Calculated properties

PdSn4 [Ccce], +1% biaxial strain in the (001) plane | PBEsol | theoretical electronic band gap 0.00 eV
Cs2NiH4 (cesium nickel hydride) [I4/mmm, No. 139] | r2SCAN (remark: doubtful: it includes the strain energy of another functional's geometry) | E_form -0.25 eV/atom
CaCdTi4O8 (calcium cadmium titanium oxide) [Amm2, No. 38] | r2SCAN | atomic volume 10.6 Å3/atom
B2 VRu [Pm-3m], started as CsCl type | RPA@r2SCAN | E_form -0.29 eV/atom
fcc Ar [Fm-3m], at 3 GPa | LDA (remark: doubtful: the pseudopotential, basis or grid may have caused an error) | atomic volume 24.0 Å3/atom
V2NbGe2 (vanadium niobium germanide) [P4/mbm, No. 127] | r2SCAN | crystal density 7.587 g/cm³ | average nearest-neighbor distance 2.540 angstrom | unit-cell edge length a 6.728 angstrom | c-axis lattice parameter 3.288 angstrom | average distance from the V site to its 6 nearest neighbors 2.580 angstrom
ordered Mg0.8Zn0.2S [R3m, No. 160] | PBEsol | softest optical mode frequency at q = 0 (negative if unstable) 46.41 cm⁻¹ | average high-frequency dielectric constant 4.481 | n_avg (long-wavelength limit, mean over directions) 2.117 | optical birefringence (extraordinary minus ordinary) -0.030
PbSn2ZnSe4 (lead tin zinc selenide) [P2/m, No. 10] | vdW-DF-C09 | theoretical electronic band gap 0.00 eV
intermetallic IrCuHgGa [I-4m2, No. 119] | r2SCAN | density of electronic states g(E) within roughly 0.2 eV on either side of the Fermi level 0.356 states/eV per atom | average vF 6.704 10⁵ m/s
intermetallic Fe4PtNi [P6/mmm, No. 191], under biaxial strain of +2% in the (0001) plane, other dimensions fixed | EAM (force field) | elastic strain energy 11.80 meV per atom | mean in-plane stress σ∥ (positive = tensile) 7.704 GPa
NbZn4 [R-3m] | r2SCAN | atomic volume 15.2 Å3/atom
intermetallic Pd4AgCuAl2 [R-3m, No. 166] | EAM (force field) | softest optical mode frequency at q = 0 (negative if unstable) 58.68 cm⁻¹
HfNb2MoC4 (hafnium niobium molybdenum carbide) [C2/m, No. 12], +1.5% [001] uniaxial strain, lateral dimensions fixed | LAK | density of electronic states g(E) within roughly 0.2 eV on either side of the Fermi level 0.398 states/eV per atom
Gd6UO12 [R-3] | PBEsol+U | atomic volume 14.5 Å3/atom
RbMnP [P4/nmm] | rev-vdW-DF2 (remark: doubtful: this method may have relaxed the cell to another structure than the given one) | crystal density 3.359 g/cm³ | average nearest-neighbor distance 2.680 angstrom | unit-cell edge length a 3.919 angstrom | c-axis lattice parameter 11.03 angstrom | average distance from the P site to its 4 nearest neighbors 2.331 angstrom [experiment: a = 4.266 Å (powder, 12.5 K, neutron diffraction)]
ordered Ta0.5Nb0.5MnNi2 [P4/mmm, No. 123] | PBEsol+DMFT | highest long-lived on-site d-electron moment in the paramagnetic (PM) phase 2.157 Bohr magnetons | largest equal-time local magnetic moment of any d shell 2.767 Bohr magnetons
AgAuAl2S4 (silver gold aluminum sulfide) [P2221, No. 17] | PBEsol | conduction-band effective mass 0.18 m_0
Y4LuP5 [I4/m], +3% biaxial strain in the (001) plane | r2SCAN | density of electronic states g(E) within roughly 0.2 eV on either side of the Fermi level 0.062 states/eV per atom | elastic strain energy 26.02 meV per atom | mean in-plane stress σ∥ (positive = tensile) 5.818 GPa
SnCdSe2 [P3m1], on the lattice of PbCdSe2 | B1WC | theoretical electronic band gap 1.06 eV
intermetallic Pd7Pb [Fm-3m, No. 225] | PBEsol | density of electronic states g(E) within roughly 0.2 eV on either side of the Fermi level 1.273 states/eV per atom
C8O4Se2 [Pnnm, No. 58] | PBEsol | harmonic mean of the directional hole effective masses 0.980 m_0
C6H2B2Cl2O4 [P-1] | LDA | conduction-band effective mass 1.75 m_0
NpCu4Al8 [I4/mmm], +3% biaxial strain in the (001) plane | r2SCAN | density of electronic states g(E) within roughly 0.4 eV on either side of the Fermi level 0.436 states/eV per atom | spin polarization near EF 39.12 % | elastic strain energy 20.79 meV per atom | mean in-plane stress σ∥ (positive = tensile) 6.871 GPa
Co4Si (cobalt silicide) [I4/m, No. 87], spin spiral, turn angle 120° | LDA | theoretical electronic band gap 0.00 eV
Rb2CuNiCl6 [P-3m1], +2% biaxial strain in the (0001) plane, other dimensions held | MACE-MPA-0 (machine-learned potential) | elastic strain energy 2.609 meV per atom | mean in-plane stress σ∥ (positive = tensile) 0.733 GPa
intermetallic CoAl4Ni2Cu [P4mm, No. 99] | PBEsol | atomic volume 11.9 Å3/atom
C14H20AgF12N2O2 [P2/c, No. 13] | HSE06+D3(BJ) (remark: doubtful: the cells may be in different spin or electronic states, so their differences needn't come from the stated change) | theoretical electronic band gap 0.00 eV
AuNiSn [P-62m], -0.8% biaxial strain in the (11-20) plane | r2SCAN | atomic volume 16.8 Å3/atom
COS [R3m], +2% biaxial strain in the (10-10) plane, other dimensions held | LDA | elastic strain energy 0.794 meV per atom | mean in-plane stress σ∥ (positive = tensile) 0.597 GPa
Sn6SSeTe4 [P-3m1] | vdW-DF2 (remark: doubtful) | harmonic mean of the directional hole effective masses 0.090 m_0
C2H7N3O2 [P-1, No. 2] | HSE06+D3(BJ) | conduction-band effective mass 3.28 m_0
AlRbSbH [P63mc, No. 186] | r2SCAN | harmonic mean of the directional hole effective masses 0.279 m_0 | Hill-averaged shear modulus GH 18.97 GPa | aggregate Young's modulus Y (VRH) 46.65 GPa | C11 65.24 GPa | C12 23.65 GPa